Simulation summary

1. Al2W3O12 (space group Pbcn): BLYP (remark: without LO-TO splitting) highest zone-center phonon frequency 1002 cm⁻¹
2. orthorhombic potassium thioantimonate: DFT-r2SCAN (remark: without LO-TO splitting) highest zone-center phonon frequency 378 cm⁻¹ [experimental value: highest zone-centre phonon 390 cm⁻¹ (powder, Raman)]
3. LiYF4 (space group I41/a): RPBE (remark: without LO-TO splitting) highest zone-center phonon frequency 414 cm⁻¹ [experimental value: highest zone-centre phonon 447 cm⁻¹ (Raman)]
4. ZnTe (zinc telluride) (space group F4̄3m): r2SCAN+rVV10 (remark: without LO-TO splitting) highest zone-center phonon frequency 181 cm⁻¹ [experimental value: highest zone-centre phonon 177 cm⁻¹ (zinc blende, single crystal, 300 K, off-resonance Raman)]
5. KPb₂Cl₅ (potassium lead chloride) (space group P2₁/c): vdW-DF2 (remark: without LO-TO splitting) highest zone-center phonon frequency 204 cm⁻¹
6. vanadium aluminum carbide MAX phase: r2SCAN+rVV10 (remark: without LO-TO splitting) highest zone-center phonon frequency 705 cm⁻¹
7. zinc-blende AlP (space group F-43m): HSE06+D3 (remark: without LO-TO splitting) highest zone-center phonon frequency 460 cm⁻¹ [experimental value: zone-centre TO phonon 439 cm⁻¹ (sphalerite, 298 K)]
8. rutile MnF2 (space group P42/mnm): optB86b-vdW (remark: without LO-TO splitting) highest zone-center phonon frequency 454 cm⁻¹ [experimental value: highest zone-centre phonon 476 cm⁻¹ (polarized Raman scattering at room temperature)]
9. perovskite potassium magnesium trifluoride: r2SCAN+D3 (remark: without LO-TO splitting) highest zone-center phonon frequency 490 cm⁻¹ [experimental value: highest zone-centre phonon 457 cm⁻¹ (at room temperature, by far-infrared reflectivity, on a single crystal)]
10. Cu2SnS3 (space group Cc): BEEF-vdW (remark: without LO-TO splitting) highest zone-center phonon frequency 327 cm⁻¹
11. inverse spinel NFO (space group Imma): r2SCAN+D3 (remark: D3 may have made this false; without LO-TO splitting) highest zone-center phonon frequency 680 cm⁻¹ [experimental value: NiFe2O4 (alloy, Fd-3m): highest zone-centre phonon 705 cm⁻¹ (295 K, polarized Raman)]
12. Cs₂SnI₆ (cesium hexaiodostannate) (space group Fm3̄m): RPBE (remark: without LO-TO splitting) highest zone-center phonon frequency 143 cm⁻¹
13. alpha-sodium iridate: optB86b-vdW (remark: without LO-TO splitting) highest zone-center phonon frequency 531 cm⁻¹
14. monoclinic gallium(II) telluride (space group C2/m): OFR2 (remark: without LO-TO splitting) highest zone-center phonon frequency 283 cm⁻¹ [experimental value: highest zone-centre phonon 284 cm⁻¹ (Raman scattering)]
15. PbF₂ (lead(II) fluoride) (space group Fm3̄m): r2SCAN+D3 (remark: without LO-TO splitting) highest zone-center phonon frequency 254 cm⁻¹ [experimental value: highest zone-centre phonon 257 cm⁻¹ (300 K, Raman scattering)]
16. cubic double perovskite barium magnesium tungstate: PBE0 (remark: without LO-TO splitting) highest zone-center phonon frequency 833 cm⁻¹ [experimental value: highest zone-centre phonon 807 cm⁻¹ (300 K, Raman spectroscopy)]
17. Ta₄AlC₃ MAX phase: r2SCAN+rVV10 (remark: without LO-TO splitting) highest zone-center phonon frequency 686 cm⁻¹ [experimental value: highest zone-centre phonon 685 cm⁻¹ (α, highest Raman-active mode, E1g, Raman spectroscopy)]
18. pyrochlore La2Hf2O7 (space group Fd-3m): DFT-r2SCAN (remark: without LO-TO splitting) highest zone-center phonon frequency 756 cm⁻¹ [experimental value: highest zone-centre phonon 755 cm⁻¹ (pyrochlore, powder, highest Raman-active mode, F2g, Raman spectroscopy)]
19. zinc-blende cuprous chloride: HSE06+D3 (remark: without LO-TO splitting) highest zone-center phonon frequency 174 cm⁻¹ [experimental value: highest zone-centre phonon 173 cm⁻¹ (single crystal, 80 K, Raman)]
20. wittichenite (BiCu₃S₃): DFT (LDA) (remark: it relaxed far from the starting structure; without LO-TO splitting) highest zone-center phonon frequency 372 cm⁻¹ [experimental value: BiCu3S3 (P212121): highest zone-centre phonon 331 cm⁻¹ (film, Raman)]
21. rock-salt chromium mononitride: r2SCANh (remark: without LO-TO splitting) highest zone-center phonon frequency 397 cm⁻¹ [experimental value: CrN (Fm-3m): highest zone-centre phonon 403 cm⁻¹ (film, 300 K, far-infrared ellipsometry)]
22. wulfenite (lead(II) molybdate): optB88-vdW (remark: without LO-TO splitting) highest zone-center phonon frequency 853 cm⁻¹ [experimental value: highest zone-centre phonon 866 cm⁻¹ (powder, Raman)]
23. K₃YF₆ (potassium hexafluoroyttrate) (space group P2₁/c): DFT-PBE (remark: without LO-TO splitting) highest zone-center phonon frequency 443 cm⁻¹
24. cubic perovskite rubidium cobalt fluoride: PBEsol, harmonic, on the crystal relaxed again in that (remark: without LO-TO splitting) highest zone-center phonon frequency 373 cm⁻¹ [experimental value: highest zone-centre phonon 372.6 cm⁻¹ (infrared reflectivity fit)]
25. spinel zinc thiochromite (space group Fd3̄m): r2SCAN+D4 (remark: without LO-TO splitting) highest zone-center phonon frequency 393 cm⁻¹
26. ZrSiS (zirconium silicon sulfide) (space group P4/nmm): r2SCAN+D4 (remark: without LO-TO splitting) highest zone-center phonon frequency 348 cm⁻¹ [experimental value: highest zone-centre phonon 347 cm⁻¹ (tetragonal PbFCl-type, single crystal, 300 K, Raman spectroscopy)]
27. ε-FeSi (space group P213): RPBE (remark: without LO-TO splitting) highest zone-center phonon frequency 456 cm⁻¹ [experimental value: highest zone-centre phonon 454 cm⁻¹ (cubic B20, single crystal, 4 K, far-infrared reflectivity)]
28. spinel mercury chromium sulfide: vdW-DF2 (remark: without LO-TO splitting) highest zone-center phonon frequency 344 cm⁻¹
29. Ti2AlC MAX phase (space group P63/mmc): HSEsol (remark: without LO-TO splitting) highest zone-center phonon frequency 686 cm⁻¹
30. CdCl2 (space group R-3m): rev-vdW-DF2 (remark: without LO-TO splitting) highest zone-center phonon frequency 222 cm⁻¹
31. rock-salt silver(I) fluoride: DFT-PBEsol (remark: without LO-TO splitting) highest zone-center phonon frequency 189 cm⁻¹ [experimental value: zone-centre TO phonon 5.1 THz (NaCl structure)]
32. orthorhombic palladium diselenide: DFT (LDA) (remark: without LO-TO splitting) highest zone-center phonon frequency 195 cm⁻¹ [experimental value: highest zone-centre phonon 271.5 cm⁻¹ (orthorhombic puckered pentagonal layered, 300 K, Raman)]